Computed values

Compound	Symmetry	System	Method	Result	observed
P2 Sr1 Zn2	P-3m1	-	DFT (PBEsol)	wavenumber of the lowest-lying optical phonon at the Brillouin zone centre (negative if imaginary) 82.52 cm-1; lattice thermal conductivity (κ$_{xx}$ + κ$_{yy}$ + κ$_{zz}$)/3 at 300 K 8.703 W/(m·K); κ$_{lat}$ ⊥ c at 300 K 10.15 W/(m·K); c-axis phonon thermal conductivity κ$_{ph}$ at T = 300 K 5.810 W/(m·K); mean phonon thermal conductivity κ$_{ph}$ at 300 K, excluding phonon-isotope scattering 9.210 W/(m·K)	-
Cr2 Pd1	P4/nmm	at 2 gigapascals	r2SCAN meta-GGA	wavenumber of the lowest-lying optical phonon at the Brillouin zone centre (negative if imaginary) 93.82 cm-1	-
hawleyite (CdS)	-	under uniaxial strain of -2% in the [001] direction	r2SCAN meta-GGA	wavenumber of the lowest-lying optical phonon at the Brillouin zone centre (negative if imaginary) 225.0 cm-1; lattice thermal conductivity (κ$_{xx}$ + κ$_{yy}$ + κ$_{zz}$)/3 at 300 K 14.98 W/(m·K); κ$_{lat}$ ⊥ c at 300 K 15.24 W/(m·K); c-axis phonon thermal conductivity κ$_{ph}$ at T = 300 K 14.46 W/(m·K); mean phonon thermal conductivity κ$_{ph}$ at 300 K, excluding phonon-isotope scattering 15.79 W/(m·K)	unstrained CdS (P63mc): thermal conductivity = 20 W/(m K) (283 K, handbook value); unstrained CdS (greenockite, P63mc): thermal conductivity = 14 W/(m K) (in the basal plane); unstrained CdS (phase not stated): thermal conductivity = 0.2 W/(cm K) (along c, 300 K, lattice part)
tetragonal perovskite SrRuO$_3$	I4/mcm	-	PET-OMat-S (machine-learned potential)	wavenumber of the lowest-lying optical phonon at the Brillouin zone centre (negative if imaginary) -81.28 cm-1	-
Hf4 Mo1	R-3m	-	MACE-MPA-0 (machine-learned potential)	wavenumber of the lowest-lying optical phonon at the Brillouin zone centre (negative if imaginary) 73.01 cm-1	-
MgLuNS	P4/mmm	-	DFT-LDA	wavenumber of the lowest-lying optical phonon at the Brillouin zone centre (negative if imaginary) -227.1 cm-1	-
Ga2 Ge2 O7	C2/m	-	r2SCAN+D3(BJ)	wavenumber of the lowest-lying optical phonon at the Brillouin zone centre (negative if imaginary) -74.62 cm-1; average ε$_∞$ 3.559; directionally averaged long-wavelength refractive index 1.887	-
In2AlP2As	Cm	at 0.5 GPa	SevenNet-0+D3(BJ) (machine-learned potential)	wavenumber of the lowest-lying optical phonon at the Brillouin zone centre (negative if imaginary) 43.63 cm-1	-
Co2 La1 Si2 Zr1	P-3m1	(0001) in-plane biaxial strain of -1%	SevenNet-l3i5 (machine-learned potential)	wavenumber of the lowest-lying optical phonon at the Brillouin zone centre (negative if imaginary) 90.71 cm-1	-
ordered Cd$_{0.25}$Zn$_{0.75}$Te	P-43m	-	r2SCAN meta-GGA	wavenumber of the lowest-lying optical phonon at the Brillouin zone centre (negative if imaginary) 46.26 cm-1	-
Ba4PtP	P2/m	-	r2SCAN meta-GGA	wavenumber of the lowest-lying optical phonon at the Brillouin zone centre (negative if imaginary) 46.31 cm-1	-
Ga1 Pt2 Sr1 Ti1	I-4m2	(001) in-plane biaxial strain of -1%	r2SCAN meta-GGA	wavenumber of the lowest-lying optical phonon at the Brillouin zone centre (negative if imaginary) 94.86 cm-1	-
In1 Mn1	P6/mmm	under uniaxial strain of +2% in the [11-20] direction, other dimensions fixed	r2SCAN meta-GGA	wavenumber of the lowest-lying optical phonon at the Brillouin zone centre (negative if imaginary) 56.43 cm-1	-
O4 Pt1 Ru1	Cmmm	(001) in-plane biaxial strain of +1.2%	SevenNet-0 (machine-learned potential)	wavenumber of the lowest-lying optical phonon at the Brillouin zone centre (negative if imaginary) 123.2 cm-1	-
ordered ZrTa$_{0.5}$Nb$_{0.5}$Ge	Immm	(001) in-plane biaxial strain of -1.5%	PET-OMat-S (machine-learned potential)	wavenumber of the lowest-lying optical phonon at the Brillouin zone centre (negative if imaginary) 114.3 cm-1	-
normal spinel MgAl$_2$O$_4$	-	(110) in-plane biaxial strain of -1%	DFT (PBEsol)	wavenumber of the lowest-lying optical phonon at the Brillouin zone centre (negative if imaginary) 251.6 cm-1; lattice thermal conductivity (κ$_{xx}$ + κ$_{yy}$ + κ$_{zz}$)/3 at 300 K 37.56 W/(m·K); mean phonon thermal conductivity κ$_{ph}$ at 300 K, excluding phonon-isotope scattering 38.01 W/(m·K)	unstrained MgAl2O4 (spinel, Fd-3m): thermal conductivity = 15.1 W/(m K) (ceramic)
Co2 Ge2 Zr1	I4/mmm	(110) in-plane biaxial strain of -0.8%	PET-OMat-S (machine-learned potential)	wavenumber of the lowest-lying optical phonon at the Brillouin zone centre (negative if imaginary) 123.6 cm-1	-
Pt3Rh	Pm-3m	-	DFT-LDA	wavenumber of the lowest-lying optical phonon at the Brillouin zone centre (negative if imaginary) 135.8 cm-1	-
ZrRhPdCu	Pmmm	-	DFT (PBEsol)	wavenumber of the lowest-lying optical phonon at the Brillouin zone centre (negative if imaginary) 145.1 cm-1	-
Pd1 Sr1 Te1	F-43m	keeping the CaPdTe lattice	PET-OMat-S (machine-learned potential)	wavenumber of the lowest-lying optical phonon at the Brillouin zone centre (negative if imaginary) 101.5 cm-1	-
O2 Si1	I-4	-	DFT (PBEsol)	wavenumber of the lowest-lying optical phonon at the Brillouin zone centre (negative if imaginary) 12.17 cm-1; average ε$_∞$ 2.150; directionally averaged long-wavelength refractive index 1.466; birefringence n$_∥$ − n$_⊥$ relative to the optic axis 0.002	O2 Si1 (amorphous): electronic permittivity = 2.25; O2 Si1 (amorphous, fused quartz): refractive index = 1.46 (visible); O2 Si1 (phase not stated): size of the birefringence = 0.009
Ga1 Hf2 N1	R-3m	-	r2SCAN meta-GGA	wavenumber of the lowest-lying optical phonon at the Brillouin zone centre (negative if imaginary) 99.77 cm-1; e-ph resistivity at 300 K (I ∥ ab) 29.62 micro-ohm cm; phonon-limited resistivity along the c axis at 300 K 37.06 micro-ohm cm; electron-phonon mass enhancement parameter λ 0.595; electronic mean free path at T = 300 K 5.394 nm	-
Cu3 S3 Se1 V1	R3m	under uniaxial strain of +0.75% in the [11-20] direction	DFT (PBEsol)	wavenumber of the lowest-lying optical phonon at the Brillouin zone centre (negative if imaginary) 88.32 cm-1; average ε$_∞$ 7.891; directionally averaged long-wavelength refractive index 2.809	-
TaNbCuAl3	R3m	+2% uniaxial strain along [1-100]	DFT (PBEsol)	wavenumber of the lowest-lying optical phonon at the Brillouin zone centre (negative if imaginary) 113.3 cm-1	-
K1 Na2 P1	Pmmn	(001) in-plane biaxial strain of -0.75%	DFT (PBEsol)	wavenumber of the lowest-lying optical phonon at the Brillouin zone centre (negative if imaginary) 48.02 cm-1	-
Ca2AuZn2	Immm	-	DFT (PBEsol)	wavenumber of the lowest-lying optical phonon at the Brillouin zone centre (negative if imaginary) 60.73 cm-1; electron-phonon mass enhancement parameter λ 0.368; electronic mean free path at T = 300 K 7.303 nm	-
Cu1 H2 Zr2	I4/mmm	keeping the Zr$_2$PdH$_2$ lattice	SevenNet-0 (machine-learned potential)	wavenumber of the lowest-lying optical phonon at the Brillouin zone centre (negative if imaginary) 86.89 cm-1	-
Br2 S1 Sr2	R-3m	-	vdW-DF3-opt2	wavenumber of the lowest-lying optical phonon at the Brillouin zone centre (negative if imaginary) 57.49 cm-1	-
NaAlS2	P-3m1	-	PET-MAD-S 1.6 (machine-learned potential)	wavenumber of the lowest-lying optical phonon at the Brillouin zone centre (negative if imaginary) 130.0 cm-1; lattice thermal conductivity (κ$_{xx}$ + κ$_{yy}$ + κ$_{zz}$)/3 at 300 K 6.689 W/(m·K); κ$_{lat}$ ⊥ c at 300 K 8.344 W/(m·K); c-axis phonon thermal conductivity κ$_{ph}$ at T = 300 K 3.377 W/(m·K); mean phonon thermal conductivity κ$_{ph}$ at 300 K, excluding phonon-isotope scattering 6.715 W/(m·K)	-
AuCuIn2O4	P-6m2	at 4 GPa	r2SCAN meta-GGA	wavenumber of the lowest-lying optical phonon at the Brillouin zone centre (negative if imaginary) 31.19 cm-1	-
Ni2 Pt7	P-31m	(11-20) in-plane biaxial strain of +1.6%	SevenNet-0 (machine-learned potential)	wavenumber of the lowest-lying optical phonon at the Brillouin zone centre (negative if imaginary) 39.54 cm-1	-
Hf1 Hg1 Ti1	P4/nmm	keeping the HfTiAg lattice	DFT (PBEsol)	wavenumber of the lowest-lying optical phonon at the Brillouin zone centre (negative if imaginary) 72.60 cm-1	-